Computed values

- Cd4S3Se (P3m1, no. 156), at p = 2 GPa: PBE (remark: without LO-TO splitting) highest optical phonon frequency at Γ 291 cm-1
- MoV3O8 (C2/m): LDA density of states within about 0.4 eV of the Fermi energy 0.671 states/eV per atom, spin polarization near the Fermi level 39.74 %, largest atomic spin magnetic moment 1.159 μ_B
- Fe4Sn2O9F2 (C2/m, no. 12): PBE+U mean atomic volume 14 A^3/atom
- Ti3Hf2C2N3 (Imm2, no. 44): r2SCAN mean atomic volume 11 A^3/atom
- Sr2NbTiO6 (I4/m, no. 87): PBEsol E_form -3.1 eV atom⁻¹
- vacancy-ordered double perovskite Cs2PtI6, +2.4% equibiaxial strain in (001): r2SCAN strain energy 1.936 meV per atom, average in-plane stress (σxx + σyy)/2 (tensile > 0) 0.292 GPa
- orthorhombic LaScO3 (Pnma, no. 62), uniaxial strain ∥ [001]: +1.5%: HSE06 calculated Eg 5.8 eV [measured: unstrained LaScO3 (Pnma): band gap 6.0 eV (onset of optical conductivity)]
- Ge5SiN8 (I-4, no. 82), +3% equibiaxial strain in (001): PBE unit-cell parameter a 7.037 Å, unit-cell edge length c 6.559 Å, ρ 5.146 g/cm3, average nearest-neighbor distance 1.832 Å, shortest Si–neighbor distance in the first coordination shell 1.776 Å, maximum distance from Si to its first-shell neighbors 1.776 Å
- SnSi5C4Ge2 (P3m1, no. 156): PET-OMat-S (machine-learned potential) bulk modulus K 120 GPa
- ZrTi2TaSi8 (Pmm2, no. 25): LDA density of states within about 0.4 eV of the Fermi energy 0.349 states/eV per atom
- CuCdZnO3 (Imm2, no. 44): PBE (remark: doubtful) density of states within about 0.2 eV of the Fermi energy 0.116 states/eV per atom, spin polarization near the Fermi level -56.07 %
- Ga7P5As2 (R3m), +1.5% biaxial strain in the (10-10) plane: revPBE+D3 mean atomic volume 22 A^3/atom
- CuO (P63mc, no. 186): SevenNet-0 (machine-learned potential) G_VRH 16.63 GPa, aggregate Young's modulus Y (VRH) 47.78 GPa, c11 146.4 GPa, c12 113.1 GPa, c13 110.7 GPa, c33 160.6 GPa [measured: CuO (C2/c): shear modulus 47 GPa (polycrystal, measured elastic data extrapolated to full density), Young's modulus 125 GPa (polycrystal, measured elastic data extrapolated to full density)]
- Ga4NP3 (R3m, no. 160): GFN1-xTB (tight binding) G_VRH 36.84 GPa, aggregate Young's modulus Y (VRH) 94.37 GPa, c11 126.1 GPa, c12 52.22 GPa, c13 37.13 GPa, c33 140.5 GPa
- GeSi5C5Sn (P3m1, no. 156): PET-OMat-S (machine-learned potential) mean atomic volume 13 A^3/atom
- SnPb2S3 (Immm, no. 71), under biaxial strain of +4.5% in the (001) plane, other dimensions fixed: PBEsol strain energy 38.43 meV per atom, average in-plane stress (σxx + σyy)/2 (tensile > 0) 5.049 GPa
- Pt6GaPb (P4/mmm, no. 123), +1% equibiaxial strain in (100): r2SCAN unit-cell edge length c 8.104 Å, ρ 18.53 g/cm3, average nearest-neighbor distance 2.753 Å, shortest Pb–neighbor distance in the first coordination shell 2.829 Å, maximum distance from Pb to its first-shell neighbors 2.956 Å, ε⊥ (normal to the (100) plane) -1.323 %
- FeNiB2 (Amm2, no. 38), uniaxial strain ∥ [100]: -0.75%: PET-OMat-S (machine-learned potential) mean atomic volume 8 A^3/atom
- Gd3AuB4 (Immm): PBE+U total magnetic moment per atom 2.8 μB per atom
- In2Te5 (I4/m, no. 87): PBEsol calculated Eg 0.7 eV
- InGaN2 (P3m1, no. 156), +2% equibiaxial strain in (0001): PBEsol (remark: without LO-TO splitting) highest optical phonon frequency at Γ 627 cm-1
- AlYO3 (P3m1): PBEsol electron band mass 0.38 m_0
- IrCu3 (Cmmm, no. 65): PBEsol density of states within about 0.2 eV of the Fermi energy 0.685 states/eV per atom, Fermi velocity averaged over the Fermi surface 3.852 10⁵ m/s
- SiGeO4 (P21, no. 4): PBE (remark: doubtful) hole effective mass mh* harmonically averaged over directions 3.586 m_0